Computed values

Compound & Symmetry & System & Theory & Remark & Result & observed \\
\hline
CsCl-type AlIr & - & - & GGA-PBEsol & - & cell volume per atom 13.4 A^3/atom & - \\
NiBr2 (nickel(II) bromide) & - & sheet & LDA & - & largest atomic spin magnetic moment 1.284 Bohr magnetons & - \\
AuNi2 & I4/mmm & no spin & GGA-PBEsol & - & cell parameter a 2.962 Å; lattice parameter c 8.583 Å; volumetric mass density 13.86 g cm⁻³; ⟨d_NN⟩ 2.470 Å & - \\
chalcopyrite zinc tin arsenide & I-42d & - & PBEsol+D3(BJ) & - & cell volume per atom 24.2 A^3/atom & volume 25.04 Å³/atom (diffraction) \\
Au4Cl3N3 & C2 & +3% [010] uniaxial strain & GGA-PBEsol & - & cell parameter a 11.81 Å; b 5.774 Å; lattice parameter c 6.795 Å; volumetric mass density 8.220 g cm⁻³; ⟨d_NN⟩ 2.122 Å; smallest first-neighbour distance of chlorine 2.369 Å & - \\
Ag2AsIPb & P3m1 & -0.75% equibiaxial strain in (0001) & GGA-PBEsol & - & out-of-plane strain normal to (0001) 0.857 % & - \\
ordered Cd0.5Zn0.5Se & P3m1 & - & PET-OMAD-S (machine-learned potential) & - & second-order elastic constant C44 17.44 GPa; VRH Poisson's ratio 0.341; polycrystalline longitudinal sound velocity 3.840 km s⁻¹; polycrystalline shear wave velocity 1.887 km s⁻¹; Debye characteristic temperature from elastic data 215.2 K & - \\
Al2Nb3W3 & Pmm2 & - & PET-MAD-S 1.6 (machine-learned potential) & - & cell volume per atom 16.3 A^3/atom & - \\
In2SeS & Cm & Cm order with 39% unlike pairs & LDA & - & calculated energy gap 0.27 eV & - \\
ordered Sn0.75Si0.25C & P-43m & +1.5% equibiaxial strain in (001) & WC & - & calculated min. direct gap 1.608 eV & - \\
ClCsF2Tl & Imm2 & - & GGA-PBEsol & - & hole effective mass m_h* harmonically averaged over directions 0.976 mₑ & - \\
ordered PbSnSeTe0.5S0.5 & P4/mmm & - & PBEsol0 & doubtful: the k-points may have missed a band edge, or a crossing of bands & calculated energy gap 0.91 eV & - \\
ordered Sn0.2Ge0.1Si0.7 & R3m & - & r²SCAN & - & cell parameter a 4.019 Å; lattice parameter c 49.39 Å; volumetric mass density 3.652 g cm⁻³; ⟨d_NN⟩ 2.400 Å; smallest first-neighbour distance of germanium 2.443 Å; distance from germanium to the furthest atom in its first coordination sphere 2.645 Å & - \\
Pb2HfSnO6 & P4/mmm & - & GGA-PBEsol & - & volumetric mass density 9.801 g cm⁻³; ⟨d_NN⟩ 2.210 Å; cell parameter a 5.770 Å; lattice parameter c 4.110 Å; mean distance between the tin site and the 6 closest atoms 2.042 Å & - \\
Pb2SnSeTe2 & Cm & -0.75% biaxial strain in the (100) plane & GGA-PBEsol & - & cell volume per atom 30.7 A^3/atom & - \\
Al2GaLaO6 & R3 & - & r2SCAN+rVV10 & - & formation energy per atom -3.05 eV per atom & - \\
N3Ta2Zr & P-62m & - & GGA-PBE & - & second-order elastic constant C33 621.5 GPa; second-order elastic constant C44 153.9 GPa & - \\
CdMn4O8 & C2/m & - & revPBE & - & formation energy per atom -1.63 eV per atom & - \\
ordered MoSe0.75Te1.25 & Pm & -2% equibiaxial strain in (001) & GLLB-SC & doubtful & electron effective mass m* 0.47 mₑ & - \\
Cd6Se5Te & Cm & - & r²SCAN & - & smallest first-neighbour distance of cadmium 2.643 Å; distance from cadmium to the furthest atom in its first coordination sphere 2.821 Å & - \\
CdLi2Se4Si & I-4 & - & GGA-PBE & - & bulk modulus 33 GPa & - \\
Pb2O3 (lead sesquioxide) & P2_1/c & - & GGA-PBEsol & doubtful & electron effective mass m* 0.87 mₑ & - \\
Ti2CN & Cm & - & PET-OMat-S (machine-learned potential) & - & formation energy per atom -1.37 eV per atom & - \\
H4N2SeZn & P2_1 & - & GGA-PBEsol & - & static dielectric constant ε_0 6.1 & - \\
AlAs2B & P3m1 & - & optB88-vdW & - & near-Fermi-level density of states (DOS, window half-width ≈ 0.2 eV) 0.299 states/eV per atom & - \\
Na5PF2 & P4/mmm & at 12 GPa & GGA-PBE & - & near-Fermi-level density of states (DOS, window half-width ≈ 0.2 eV) 0.105 states/eV per atom & - \\
HfZn & Pm-3m & - & PET-OMat-S (machine-learned potential) & without LO-TO splitting & highest optical phonon frequency at Γ 159 cm^-1 & - \\
GaTe & - & sheet & GGA-PBE & - & electron affinity χ 3.92 eV & - \\
BrH2LiO & Cmcm & - & HSE06@PBE & - & calculated energy gap 5.81 eV & - \\
L11 CoPt & - & -1.5% [0001] uniaxial strain & GGA-PBEsol & - & near-Fermi-level density of states (DOS, window half-width ≈ 0.2 eV) 1.057 states/eV per atom; average electron speed at the Fermi level 3.923 10⁵ m/s; near-E_F spin polarization -63.94 %; largest atomic spin magnetic moment 1.835 Bohr magnetons; strain-induced change in total energy 3.818 meV per atom; applied uniaxial stress (σ > 0 for tension) -5.799 GPa & unstrained CoPt (CuAuI type, P4/mmm): ordered moment 1.6 μB (for Co, atomically ordered) \\
ordered W0.5Mo0.5Te2 & - & sheet, in-plane strain: -2%, biaxial & PBE0@PBE & - & calculated energy gap 2.29 eV & - \\
Cd3SSeTe & P3m1 & +3% equibiaxial strain in (0001) & LDA & - & cell volume per atom 28.6 A^3/atom & - \\